Calculated properties

## Hf2CS (R3m), N substituting for S, 11.1% N
PBEsol results
DOS near EF (about ±0.4 eV): 0.153 states/eV per atom

## In2Ga3N5 (Imm2), neutral Ga-on-In antisite, 30-atom cell
HSE06 results
calculated largest eigenvalue gap in the neighborhood of the Fermi level: 1.728 eV
calculated HOMO-LUMO energy gap ΔEHL: 1.728 eV
experiment: In2Ga3N5 (alloy, P63mc): band gap 2.05 eV (film, optical transmission)

## ZrPtAl (P-62c), neutral xenon at an interstitial site (Xe_i), supercell size: 36 atoms
HISS results
remark: doubtful: the average over energy may be far from the value at the Fermi level itself, and can even change the other way
DOS near EF (about ±0.4 eV): 0.225 states/eV per atom

## SrLa5Au6 (Cmmm), (010) surface plane, 7.9 Å thick film
PBEsol results
DOS near EF (about ±0.2 eV): 0.941 states/eV per atom